Calculated properties

AlIn₃P₄ (space group I-42m), carriers: holes, per-atom: 0.1; DFT-r2SCAN; r2SCAN superconducting transition temperature at a doping of 0.1 holes per atom: 0.0 K; anisotropic T_c at a doping of 0.1 holes per atom (r2SCAN): 0.0 K; r2SCAN λ_ep at a hole doping of 0.1 h⁺/atom: 0.30; ω_log (r2SCAN, 0.1 holes/atom): 16.6 meV
double perovskite IrZnLa₂O₆; DFT-r2SCAN (remark: the magnetic order is undecided); maximum local magnetic moment: 0.46 μB; net magnetization: 0.09 T; energetic preference for ferromagnetism over the lowest-lying alternative ordering: 1 meV per magnetic atom [lab value: ordered moment 0.87 μB (monoclinic double perovskite, for Ir, 1.8 K, neutron powder diffraction)]